- AlTi4N3 MAX phase: phonons alone in r2SCAN, at 300 K electron λ_mfp (300 K, r2SCAN) 12.7 nm
- Ca2Te3O8 in C2/c, monoclinic: r2SCAN meta-GGA mean atomic volume 18.6 Å³/atom
- Ba3Y2O6 in Cmce: r2SCAN+rVV10 calculated lowest direct bandgap 3.00 eV
- WMn8Ni9Al18 in C2/m, (10-1) surface: r2SCAN meta-GGA surface energy per unit area 1.96 J m-2
- Hf2TaC3 in Pnma, orthorhombic, point defect Si_i: r2SCAN meta-GGA single-atom silicon binding energy in the host -6.04 eV, partial atomic volume of a single added Si atom 17.9 Å^3, total magnetic moment of the cell with one extra Si atom relative to the pristine cell 0.00 μB
- MgBe2Te3 in Cc, monoclinic: r2SCAN+rVV10, with faces that a learned potential relaxed and DFT didn't formation energy of a 5 nm nanoparticle from MLIP-relaxed slabs (no DFT relaxation) -0.496 eV per atom
- RhPSe in P213, cubic: the study of doping limits (r2SCAN, against HSE06's band edges) E_CBM − E_pin for n-type doping 0.05 eV, p-type doping limit relative to the valence band maximum 0.25 eV, doping limit (lesser of n-type and p-type) 0.05 eV
- layered hexagonal MgMoN2: r2SCAN meta-GGA shear modulus 202 GPa, Young's modulus 483 GPa
- LaCo2As2 in I4/mmm, tetragonal: r2SCAN meta-GGA maximum on-site magnetic moment 1.04 μB, μ_0M_s 0.27 T, modulus of the electron spin polarization P(EF) 2 %, ferromagnetic stabilization energy relative to the lowest competing magnetic order 6 meV per magnetic atom [lab value: net moment 0.176 μB/atom (with 1.98 Co atoms per formula unit, at 10 K, from the magnetisation in a field, on a polycrystal)]
- α-titanium: r2SCAN meta-GGA particle elongation (Gibbs–Wulff construction) 1.06, ECS flatness 1, percentage of total facet area from the dominant form in the equilibrium morphology 28 %, mean specific surface energy of the Wulff polyhedron 2.132 J m-2, E_f of a 5 nm nanoparticle 0.301 eV per atom, Wulff shape sphericity Ψ 0.97 [lab value: mean surface energy 1.7 J/m²]
- W7Mo24Zn in Fm-3m, cubic: r2SCAN meta-GGA shear modulus 127 GPa, Young's modulus 331 GPa
- CrVO3 in R3c: r2SCAN+U shear modulus 106 GPa, Young's modulus 275 GPa
- GeVO2 in R-3m, rhombohedral: r2SCAN meta-GGA magnetic moment 0.00 μ_B/atom
- NaYHgS3 in Cmcm, orthorhombic, (010) face: r2SCAN+rVV10 (remark: the crystal distorts in a learned potential) depth of the valence band maximum below the vacuum level in semilocal DFT 4.41 eV, electron affinity χ from a semilocal functional 2.52 eV
- Nd5Si3N in P63/mcm, hexagonal: r2SCAN meta-GGA (remark: 4f levels left out) calculated electronic band gap 0.00 eV
- Pt5CdSi in P4/mmm, tetragonal: r2SCAN meta-GGA compression modulus 213 GPa